Computed values

CuRbCs4O2Te in No. 123 was studied in DFT-HSE06, where its volume per atom equals 37 Å^3/atom.

RhIrSrSe6 in No. 149 was studied in DFT-r2SCAN, where its volume per atom equals 24 Å^3/atom.

Within DFT-r2SCAN, Pt10TaHf in No. 12 (under biaxial strain of -1% in the (001) plane) is found to have a volume per atom of 16 Å^3/atom.

Within vdW-DF-C09, AlSc2N3 in No. 139 (uniaxially strained by +2.25% along [001]) is found to have a volume per atom of 11 Å^3/atom.

Within PET-OMat-S (machine-learned potential), Ru2LaGe2N in No. 69 is found to have a volume per atom of 18 Å^3/atom.

Within PET-OMAD-S (machine-learned potential), NiIrW2 in No. 123 is found to have a volume per atom of 14 Å^3/atom.

Within HISS, MoIrSi in Imma is found to have a volume per atom of 14 Å^3/atom.

GaAsS4 in I-4 was studied in rev-vdW-DF2, where its volume per atom equals 23 Å^3/atom.

Within SG4, InNiTi in No. 189 is found to have a volume per atom of 16 Å^3/atom.

CrSi2 in Fddd was studied in revM06, where its volume per atom equals 11 Å^3/atom. Experiment gives CrSi2 (P6422) a volume of 12.02 Å³/atom (diffraction).

CuNa2RbSe2 in No. 107 was studied in DFT-r2SCAN, where its volume per atom equals 30 Å^3/atom.

omega-Nb in P6/mmm (+1.5% uniaxial strain along [1-100]) was studied in WC, where its volume per atom equals 18 Å^3/atom. In experiments on unstrained Nb (Im-3m), the volume is 18.56 Å³/atom (diffraction).